Calculations on NaH$_2$N (space group P$\bar{4}$2$_1$m) with PBEsol+D3(BJ) yield a calculated smallest direct gap of 2.806 eV.
Calculations on half-Heusler NbRhSn (under uniaxial strain of +0.75% in the [111] direction) with GW (G0W0 from HSE06) yield a calculated smallest direct gap of 1.517 eV.
Calculations on wolframite-type gallium tantalate (+2.4% equibiaxial strain in (001), other strain components zero) with GW (G0W0 from HSE06) yield a calculated smallest direct gap of 5.831 eV.
Calculations on SiBr$_2$Cl (space group C2/m) (P = 1 GPa) with evGW@r2SCAN yield a calculated smallest direct gap of 7.521 eV.
Calculations on Tl$_2$Al$_2$SeTe$_3$ (space group P3m1) with hybrid DFT (HSE06) yield a calculated smallest direct gap of 0.212 eV.
Calculations on CsRbSrS$_2$O$_8$ (space group R3m) (in the unit cell of CsRbSrSe$_2$O$_8$) with HISS yield a calculated smallest direct gap of 8.140 eV.
Calculations on CaMg$_5$Sb$_4$ (space group P$\bar{3}$m1) (in the unit cell of CaMg$_5$As$_4$) with HSEsol yield a calculated smallest direct gap of 2.107 eV.
With Hartree-Fock+SOC, we obtain for HfTeH$_2$ (space group R$\bar{3}$m) a calculated smallest direct gap of 5.864 eV.
Calculations on BaSbO$_3$ (space group C2/m) with hybrid DFT (HSE06) yield a calculated smallest direct gap of 2.812 eV. Experimentally, BaSbO3 (breathing-distorted cubic perovskite, Fm-3m) has a smallest direct gap of 2.54 eV (powder, 300 K, diffuse reflectance spectroscopy).
Calculations on RaSr$_2$Se$_3$ (space group P$\bar{3}$m1) with DFT (r2SCAN) yield a calculated smallest direct gap of 2.935 eV.
Calculations on Cu2ZnI4 (space group P-42m) with DD-RSH-CAM yield a calculated smallest direct gap of 3.803 eV. In the lab, Cu2ZnI4 (I-42m) shows a band gap of 3.1 eV (film, optical absorption).
With r2SCAN+D4, we obtain for HI (space group Cmc21) (at 1 GPa) a calculated smallest direct gap of 3.989 eV.
With hybrid DFT (HSE06), we obtain for Rb$_2$LiInF$_6$ (space group Fm$\bar{3}$m) a calculated smallest direct gap of 7.848 eV.
Calculations on ordered Sc$_{0.5}$In$_{0.5}$N (space group R3m) (under uniaxial strain of +1.5% in the [0001] direction, other dimensions fixed) with PBEsol+SOC yield a calculated smallest direct gap of 1.202 eV.
With HSE06+D3(BJ), we obtain for ZrSe2I2 (space group C2/m) (+1% biaxial strain in the (001) plane) a calculated smallest direct gap of 1.828 eV, an energy relative to the unstrained cell of 1.421 meV/atom and a mean in-plane stress, positive in tension of 0.732 GPa.
Calculations on InGa3Sb3As (space group Pmm2) with hybrid DFT (HSE06) yield a calculated smallest direct gap of 0.225 eV.